First-principles data

Ti₂Mo₂C₃ (space group R-3m) by v2-sregTM → D(E) averaged from about 0.4 eV below to about 0.4 eV above EF 0.336 states/eV per atom
Sc2Hf2PdPt11 (space group I4/mmm) by r2SCAN → heat of formation -1.15 eV/atom
BaAu₂ZnIn (100) (space group I-4m2), thickness t = 4.5 Å by r2SCAN → electron work function 3.08 eV
Y₂Ir₄GeSi₃ (space group P-4m2), neutral Ge antisite on the Ir site (Ge_Ir) (site 2 of 3), 30-atom host supercell by r2SCAN → average outward displacement of the defect's nearest neighbors 0.077 Å, greatest distance moved by any host atom 0.078 Å
Pd₂Ag₇ (space group P-62m) by PET-OMAD-S (machine-learned potential) → volume 16.3 Å^3/atom
NiRu₄ (space group I4/mmm) by r2SCAN → D(E) averaged from about 0.4 eV below to about 0.4 eV above EF 1.121 states/eV per atom
SrAgIn2 (space group Cmcm), neutral Ag vacancy, 32-atom cell, from the pure elements by LDA (remark: doubtful: it includes the strain energy of another functional's geometry) → ΔEf 1.12 eV
beta-CuCNS (space group P6₃mc), Be dopant on a Cu site (Be_Cu), on 1 of 8 sublattice sites by HSE06 → theoretical largest energy gap near the Fermi level 2.540 eV, theoretical energy of the lowest unoccupied state relative to the highest occupied state 0.000 eV, max. atomic spin moment ms 0.161 Bohr magnetons; vs expt.: undoped CuCNS (P63mc): band gap = 3.6 eV
InAl₃P₃As (space group Pmm2), C dopant on a P site (C_P) (site 3 of 3), on 1 of 12 sublattice sites by HSE06 (remark: doubtful: it includes the strain energy of another functional's geometry) → substitution energy 3.20 eV
Hg₃Zn₂Te₅ (010) (space group Imm2), thickness t = 11.2 Å by HSE12s → theoretical bandgap energy 1.59 eV
WCo₂Ni (space group I4/mmm) by HSE06 → volume 11.3 Å^3/atom
Cd₂HgSeTe₂ (space group Cm), neutral Cd antisite on the Hg site (Cd_Hg), 36 atoms per supercell, pure elements as reference by PBEsol+D3 (remark: doubtful: it includes the strain energy of another functional's geometry) → ΔEf -0.43 eV